DFT results

1. SiGe [P-6m2], -1.6% uniaxial strain along [11-20]: PBE atomic volume 22 Å^3/atom
2. SnSiGe₂ [P3m1]: PET-MAD-S 1.6 (machine-learned potential) enthalpy of formation 0.1 eV per atom
3. CdSnSSe [R3m]: optB88-vdW calculated E_g^dir 0.560 eV
4. dipalladium silicide [I4/mmm]: RPBE atomic volume 16 Å^3/atom; vs lab value: Pd2Si (P-62m): volume 13.94 Å³/atom (diffraction)
5. NiRu₅ [P-3m1]: SevenNet-l3i5 (machine-learned potential) polycrystalline shear modulus in the Voigt-Reuss-Hill approximation 78.59 GPa, E_VRH 214.5 GPa, elastic stiffness c11 371.7 GPa, elastic stiffness c12 224.0 GPa, elastic stiffness c13 186.1 GPa, elastic stiffness c33 442.2 GPa
6. potassium orthomolybdate [Fd-3m]: PBEsol (remark: without LO-TO splitting) highest phonon wavenumber at q = 0 (without LO–TO splitting) 885 1/cm
7. NiPtSi₂ [P4mm], uniaxial strain ε = +3% along [100]: r2SCAN cell parameter along the c axis 4.824 angstrom, density 9.796 g/cc, avg. NN distance r_NN 2.345 angstrom, shortest Ni–neighbor distance in the first coordination shell 2.296 angstrom, longest center-to-vertex distance in the Ni coordination polyhedron 2.838 angstrom, avg. transverse strain ε_T -1.186 %
8. Ge₃C [P6₃mc]: GFN1-xTB (tight binding) atomic volume 19 Å^3/atom
9. MnAg₆O₄ [P4₂/nmc]: r2SCAN maximum local spin moment 4.320 Bohr magnetons
10. PtAg [P-6m2]: PET-OMat-S (machine-learned potential) atomic volume 16 Å^3/atom
11. carborundum [R3m]: rev-vdW-DF2 unit cell dimension a 3.095 angstrom, cell parameter along the c axis 21.78 angstrom, density 2.210 g/cc, avg. NN distance r_NN 1.787 angstrom; vs lab value: SiC (α (hexagonal), P63mc): density 3.21 g/cm³
12. FeNiLi₂O₄ [I-4m2]: MACE-MPA-0 (machine-learned potential) bulk modulus B 115 GPa
13. Sn₂S₂SeTe [P3m1]: vdW-DF-cx DOS near E_F (about ±0.2 eV) 0.236 states/eV per atom
14. MgZn3O4 [Cm], +1% uniaxial strain along [001]: PBE strain energy 0.427 meV atom⁻¹, uniaxial stress (+ tensile, − compressive) 1.192 GPa
15. TiHfN₂ [P4/mmm], biaxial ε_∥ = +1%, (001) plane: LAK atomic volume 11 Å^3/atom
16. Mg₄GeSiO₈ [F-43m]: MACE-MPA-0 (machine-learned potential) atomic volume 10 Å^3/atom
17. CuI, sheet: HSE06 ionization potential (IP) 5.5 eV
18. SnSi₂O₆ [C222]: PBE effective mass of electrons 0.63 mₑ
19. In₂SeS, 2D sheet: HSE06 (remark: doubtful) electron affinity (EA) 3.9 eV
20. NbHfN₂ [P4/mmm]: PBEsol atomic volume 11 Å^3/atom
21. BiInO2Te [I4mm]: SevenNet-0 (machine-learned potential) (remark: without LO-TO splitting) highest phonon wavenumber at q = 0 (without LO–TO splitting) 432 1/cm
22. L12 scandium trialuminide: r2SCAN+SOC DOS near E_F (about ±0.2 eV) 0.302 states/eV per atom, avg. Fermi velocity v_F 7.856 10⁵ m/s, polycrystalline shear modulus in the Voigt-Reuss-Hill approximation 77.82 GPa, E_VRH 183.0 GPa, elastic stiffness c11 193.2 GPa, elastic stiffness c12 44.35 GPa; vs lab value: shear modulus 68 GPa (L1_2, 298 K), Young's modulus 164.2 GPa (polycrystal, ultrasonic pulse echo)
23. VPb3 [Pm-3n]: r2SCAN+rVV10 DOS near E_F (about ±0.2 eV) 0.662 states/eV per atom, spin polarization ratio near the Fermi energy 7.23 %, maximum local spin moment 2.852 Bohr magnetons
24. ScMgSe₂I [P2/m], using the MgAlSe₂I cell parameters: PBEsol polycrystalline shear modulus in the Voigt-Reuss-Hill approximation 14.89 GPa, E_VRH 38.34 GPa, Hill-averaged Poisson ratio 0.287, polycrystalline P-wave velocity 3.385 km s⁻¹, shear sound speed (polycrystalline) 1.849 km s⁻¹
25. hafnium monosilicide [Cmmm]: PBE enthalpy of formation -0.5 eV per atom; vs lab value: HfSi (Pnma): formation enthalpy -34 kcal/mol (298 K, listed as formation energy)
26. ZnCd₃S₃Se [Pm], uniaxial strain ε = +1.5% along [010]: GLLB-SC hole effective mass m_h* harmonically averaged over directions 0.387 mₑ
27. Al₃GaPSbAs₂ [Amm2], biaxial ε_∥ = +3.6%, (001) plane: PBE strain energy 18.57 meV atom⁻¹, direction-averaged in-plane stress σ_ip (positive for tension) 3.266 GPa
28. HfWZr2Si4 [Pm], -3% uniaxial strain along [010]: PET-OMAD-S (machine-learned potential) atomic volume 16 Å^3/atom
29. ZrO2 [P42/nmc], +1.5% shear strain between [001] and [100]: HSE06@PBE calculated band gap 6.1 eV; vs lab value: unstrained ZrO2 (tetragonal, P42/nmc): band gap 5.8 eV
30. niobium(IV) selenide, 2D sheet, +1.5% in-plane uniaxial strain perpendicular to the shortest lattice vector, other dimensions fixed: optB88-vdW DOS near E_F (about ±0.2 eV) 0.958 states/eV per atom, strain energy 2.258 meV atom⁻¹, uniaxial stress as force per unit width (positive for tension) 1.290 N/m
31. ZnCd₃SSe₃ [Pm], biaxial ε_∥ = +1.6%, (001) plane: PBE0@PBE calculated E_g^dir 2.096 eV
32. europium dihydride [Pnma]: PBEsol atomic volume 12 Å^3/atom; vs lab value: volume 14.20 Å³/atom (diffraction)